r2SCAN+rVV10 gives triclinic Bi2Ni2S5 (space group P-1) an E_f of -0.4 eV/atom.

r2SCAN+rVV10 gives monoclinic As2Au2Ni (space group P21/c) a ρ_calc of 11.12 g cm⁻³, an energy above the convex hull of competing phases of 167 meV/atom, an atomisation energy per atom of 3.74 eV/atom and a DOS at the Fermi level of 0.24 per eV per atom.

r2SCAN+U gives monoclinic lithium iron(III) diphosphate (LiFeP2O7) (space group C2) a ρ_calc of 2.95 g cm⁻³ and an energy above the convex hull of competing phases of 130 meV/atom.

In the lab, LiO4Ti2 (Fd-3m) shows a volume of 10.55 Å³/atom (diffraction). r2SCAN+U gives orthorhombic LiO4Ti2 (space group Imma) a cell volume per atom of 11 Å³ per atom.

r2SCAN predicts that WNiRu (space group Cmcm) has an E_f of 0.1 eV/atom.

r2SCAN gives hexagonal CaSi2Sr4 (space group P63/mmc) a cell volume per atom of 39 Å³ per atom.

r2SCAN gives cubic NbTcTi2 (space group Fm-3m) (remark: the magnetic order is undecided) a largest site-resolved magnetic moment of 0.56 μB, a magnetization of 0.29 T, a magnitude of the spin polarisation P at the Fermi energy of 22 % and an energetic preference for ferromagnetism over the lowest-lying alternative ordering of 2 meV per magnetic atom.

r2SCAN gives trigonal Bi2CaGe2 (space group P-3) a cell volume per atom of 30 Å³ per atom.

r2SCAN+rVV10 gives Zr2Te5 (space group P21/m) an E_f of -0.9 eV/atom.

r2SCAN gives a (102)-oriented surface of triclinic AlCo3NiSi3 (space group P1) (no spin) a specific surface energy of 2.2 J/m2.

r2SCAN+rVV10 gives triclinic Ga3InSe6 (space group P1) an E_f of -0.7 eV/atom.

r2SCAN+rVV10 gives monoclinic BiGaO5Zr (space group Cc) a ρ_calc of 6.82 g cm⁻³, an energy above the convex hull of competing phases of 71 meV/atom and an atomisation energy per atom of 5.68 eV/atom.

r2SCAN predicts that trigonal Ru3SiV2 (space group P-3m1) has an E_f of -0.5 eV/atom.

When ZnAl2O4 (Fd-3m) is measured, the volume is 9.46 Å³/atom (diffraction). HSE06 predicts that zinc aluminate spinel has a cell volume per atom of 9 Å³ per atom.

r2SCAN predicts that rhombohedral Ag4F14Fe3K (space group R-3m) has a cell volume per atom of 14 Å³ per atom.

r2SCAN gives trigonal FeMgTe2 (space group P-3m1) an E_f of -0.4 eV/atom.

r2SCAN+U gives GaRhO3 (space group R-3) (no spin) a computed smallest direct band-gap energy Eg,dir of 1.83 eV.

r2SCAN gives hexagonal CK4O3S2 (space group P-6m2) a cell volume per atom of 23 Å³ per atom.

r2SCAN gives La2V2Ge3 (space group P2/m) an E_f of -0.7 eV/atom.

the learned potential PET-OMATPES, at its own relaxed structure and not DFT's predicts that orthorhombic AlCa2MnN3 (space group Cmcm) has a V0 (MLIP-relaxed structure) of 13.84 Å³ per atom, an E_f (MLIP energies, MLIP-relaxed geometries) of -0.970 eV/atom and a ΔE_MLIP vs. competing phases (all phases MLIP-relaxed) of 189 meV/atom.

r2SCAN gives trigonal CuLi5O3 (space group P3m1) a computed E_gap of 1.4 eV.

r2SCAN gives KTcO(AsO4) (space group P-1) an E_f of -1.7 eV/atom.

r2SCAN+rVV10 predicts that orthorhombic yttrium monocarbide (YC) (space group Pna21) has a ρ_calc of 4.86 g cm⁻³, an energy above the convex hull of competing phases of 45 meV/atom, an atomisation energy per atom of 6.46 eV/atom and a DOS at the Fermi level of 0.29 per eV per atom.

r2SCAN gives tetragonal aluminium antimonate (AlSbO4) (space group P-421m) an incompressibility of 221 GPa.